Calculated properties

* CoO₅Ti₂ (#15): HSE06 electronic permittivity 5.29, refractive index 2.30, birefringence 0.091, reflectance below the gap 0.155, electronic polarisability 12.0 Å³ per formula unit
* ClEuO₃Ti (#12): r2SCAN and HSE06 electronic permittivity 4.14, ionic permittivity 18.9, refractive index 2.04, birefringence 0.105, reflectance below the gap 0.116, electronic polarisability 11.3 Å³ per formula unit
* beta-MgMoO₄ (#12): HSE06 electronic permittivity 3.08, refractive index 1.75, birefringence 0.024, reflectance below the gap 0.075, electronic polarisability 7.85 Å³ per formula unit [observed: refractive index = 1.82 (powder, at 589 nm, least principal value, grain immersion in white light)]
* C₁₄H₂₀Cl₂N₂Na₂O₇S₂ (#5): r2SCAN and r2SCAN+rVV10 electronic permittivity 2.72, ionic permittivity 1.15, refractive index 1.65, birefringence 0.101, reflectance below the gap 0.060, electronic polarisability 42.8 Å³ per formula unit
* Na2Mg(SeO4)2·2H2O (P-1): HSE06 electronic permittivity 2.48, refractive index 1.58, birefringence 0.043, reflectance below the gap 0.050, electronic polarisability 16.2 Å³ per formula unit
* Cs₂S₂O₃·H₂O (#12): r2SCAN electronic permittivity 2.72, ionic permittivity 3.68, refractive index 1.65, birefringence 0.077, reflectance below the gap 0.060, electronic polarisability 16.0 Å³ per formula unit
* SrSe2F10 (C2/c): r2SCAN and r2SCAN+rVV10 electronic permittivity 2.51, ionic permittivity 5.59, refractive index 1.58, birefringence 0.107, reflectance below the gap 0.051, electronic polarisability 13.5 Å³ per formula unit
* B₂MnO₆Ti (#148): HSE06 electronic permittivity 4.07, refractive index 2.02, birefringence 0.134, reflectance below the gap 0.114, electronic polarisability 11.6 Å³ per formula unit
* BiMnNa (#129): HSE06 electronic permittivity 10.1, refractive index 3.19, birefringence 0.411, reflectance below the gap 0.273, electronic polarisability 13.9 Å³ per formula unit
* FFeO₃Se (#14): HSE06 electronic permittivity 3.76, refractive index 1.94, birefringence 0.204, reflectance below the gap 0.102, electronic polarisability 8.87 Å³ per formula unit
* Ca2MnF6 (P42/mnm): r2SCAN+U and HSE06 electronic permittivity 2.05, ionic permittivity 4.63, refractive index 1.43, birefringence 0.029, reflectance below the gap 0.031, electronic polarisability 8.28 Å³ per formula unit
* F₆GaSb (#12): r2SCAN (remark: has imaginary modes) electronic permittivity 2.58, refractive index 1.61, birefringence 0.012, reflectance below the gap 0.054, electronic polarisability 10.2 Å³ per formula unit, highest polar longitudinal frequency 576 cm-1